Computed values

DFT-LDA predicts that Ni5AuSn6 (R-3) (at 12 GPa) has a volume per atom of 16.1 Å^3/atom.

AM05 gives tetragonal Ga1 La4 Mg1 (P4/mmm) a volume per atom of 29.8 Å^3/atom.

GFN1-xTB (tight binding) gives rhombohedral Al3 As3 In2 P2 (R3m) (-1% biaxial strain in the (0001) plane) a volume per atom of 23.0 Å^3/atom.

r2SCAN+rVV10 gives ZrTiTe4 (P2/m) (-3% uniaxial strain along [001]) a volume per atom of 28.5 Å^3/atom.

DFT-LDA predicts that tetragonal Ba1 Ge1 Zn1 (P4/nmm) has a volume per atom of 24.6 Å^3/atom. Experiment gives Ba1 Ge1 Zn1 (P63/mmc) a volume of 27.68 Å³/atom (diffraction).

BLYP gives Ba3Au2Zn2As4 (P-3m1) (+3% uniaxial strain along [1-100]) a volume per atom of 28.9 Å^3/atom.

DFT (PBEsol) gives cobaltite (CoAsS) a volume per atom of 13.9 Å^3/atom. In the lab, CoAsS (Pca21) shows a volume of 14.49 Å³/atom (diffraction).

MACE-MPA-0 (machine-learned potential) gives Cu3Ir4Sn2 (P-3m1) a volume per atom of 14.9 Å^3/atom.

r2SCAN meta-GGA gives rhombohedral Cd5 S1 Se1 Te3 (R3m) a volume per atom of 31.8 Å^3/atom.

HSE06 hybrid DFT gives Ga2MoWO8F2 (P-4m2) a volume per atom of 13.2 Å^3/atom.

PET-OMat-S (machine-learned potential) predicts that tetragonal Cd2 Se1 Te1 (P4/nmm) has a volume per atom of 26.4 Å^3/atom.

DFT (PBEsol) predicts that orthorhombic Au1 Pd1 Ti4 (Cmmm) has a volume per atom of 16.1 Å^3/atom.

DFT (PBEsol) gives monoclinic Na2 Pb2 S3 (C2/m) (-0.75% uniaxial strain along [001]) a volume per atom of 28.1 Å^3/atom.

PET-OMAD-S+D3(BJ) (machine-learned potential) predicts that trigonal Ag2 Ca1 S2 (P-3m1) has a volume per atom of 18.9 Å^3/atom.

r2SCAN+D3(BJ)-ATM gives monoclinic I2 O2 Sr2 Zn1 (C2/m) a volume per atom of 24.5 Å^3/atom.

r2SCAN+SOC gives cubic Cu1 Pd2 Zn1 (Fm-3m) a volume per atom of 13.5 Å^3/atom.

PBEsol+D3(BJ) gives stannite CuZn2InS4 (I-42m) a volume per atom of 19.5 Å^3/atom.

SevenNet-l3i5 (machine-learned potential) gives rhombohedral F6 Ga1 V1 (R-3) (+2.25% biaxial strain in the (0001) plane) a volume per atom of 13.4 Å^3/atom.

BEEF-vdW predicts that monoclinic Ba2 Cd1 In2 O6 (C2/m) has a volume per atom of 18.8 Å^3/atom.

r2SCAN meta-GGA gives monoclinic Ba1 Cd2 Cs2 Se4 (C2/m) a volume per atom of 35.8 Å^3/atom.

MACE-MPA-0 (machine-learned potential) predicts that orthorhombic Mg1 Se1 Te4 Zn4 (Imm2) (-2.4% uniaxial strain along [001]) has a volume per atom of 29.3 Å^3/atom.

r2SCAN+rVV10 predicts that trigonal Cd2 Hg3 Se8 Zn3 (P3m1) has a volume per atom of 26.3 Å^3/atom.

HSE06 hybrid DFT gives orthorhombic Pt6 Ta1 V1 (Cmmm) a volume per atom of 15.1 Å^3/atom.

r2SCAN meta-GGA gives tetragonal Cd1 Se8 Sn1 Zn6 (P-42m) a volume per atom of 25.2 Å^3/atom.

HSE06 hybrid DFT predicts that orthorhombic Mn1 O1 (Cmc2_1) (remark: doubtful: it relaxed to a cell whose proportions differ from the given one's by over 8%) has a volume per atom of 13.2 Å^3/atom. Measurements on Mn1 O1 (Fm-3m) find a volume of 10.97 Å³/atom (diffraction).

HSE06+D3(BJ) gives triclinic F2 I1 Nb1 O4 (P1) a volume per atom of 14.8 Å^3/atom.

OFR2 predicts that HP-Bi2O3 (P31c) (+1.6% biaxial strain in the (10-10) plane) has a volume per atom of 15.9 Å^3/atom. In the lab, unstrained Bi2O3 (P-421c) shows a volume of 16.91 Å³/atom (diffraction).

DFT (PBEsol) predicts that BaSbAs (Amm2) (at 3 GPa) has a volume per atom of 29.2 Å^3/atom.

DFT (PBEsol) predicts that chalcopyrite ZnSiP2 (I-42d) (+1% biaxial strain in the (001) plane) has a volume per atom of 18.9 Å^3/atom.

MS-PBEl predicts that rhombohedral Si7 Sn1 (R3) has a volume per atom of 19.7 Å^3/atom.

r2SCAN meta-GGA predicts that hexagonal ZnTe (P6_3mc) has a volume per atom of 28.6 Å^3/atom. Measurements on it find a volume of 27.59 Å³/atom (diffraction).

SevenNet-l3i5 (machine-learned potential) gives Li2BaSiO4 (I-42m) a volume per atom of 12.8 Å^3/atom. In experiments on Li2BaSiO4 (P63cm), the volume is 12.55 Å³/atom (298 K, diffraction).